Simulation summary

MACE-MPA-0 (machine-learned potential) predicts that C1 Mo1 Si1 W1 (P3m1, No. 156) (remark: without LO-TO splitting) has a highest Γ-point phonon frequency of 506 cm-1.
PET-OMat-S (machine-learned potential) gives Al1 Ga1 P1 Sb1 (Pmm2, No. 25) (remark: without LO-TO splitting) a highest Γ-point phonon frequency of 381 cm-1.
PBE predicts that rock salt NaBr (Fm-3m, No. 225) (at 6 GPa) (remark: without LO-TO splitting) has a highest Γ-point phonon frequency of 193 cm-1. In the lab, NaBr (Fm-3m) shows a highest zone-centre phonon of 135 cm⁻¹ (film, far-infrared transmission).
PET-OMAD-S (machine-learned potential) gives geikielite (MgTiO3) (R-3, No. 148) (at 5 GPa) (remark: without LO-TO splitting) a highest Γ-point phonon frequency of 715 cm-1. In the lab, MgTiO3 (R-3) at ambient pressure shows a highest zone-centre phonon of 714 cm⁻¹ (powder, 293 K, Raman spectroscopy).
PBEsol gives CsCl-type RhAl (at 6 GPa) (remark: without LO-TO splitting) a highest Γ-point phonon frequency of 307 cm-1.
PBEsol predicts that hexagonal close-packed Mg (+3% equibiaxial strain in (10-10)) (remark: doubtful; without LO-TO splitting) has a highest Γ-point phonon frequency of 228 cm-1. Experimentally, unstrained Mg (hcp, P63/mmc) has a highest zone-centre phonon of 7.23 THz (290 K, Γ3+ mode, from force-constant fit to measured phonon data).
PBEsol predicts that rock salt MgSe (Fm-3m, No. 225) (remark: without LO-TO splitting) has a highest Γ-point phonon frequency of 191 cm-1.
PBE gives Lu (P63/mmc) (+1% biaxial strain in the (0001) plane) (remark: without LO-TO splitting) a highest Γ-point phonon frequency of 126 cm-1.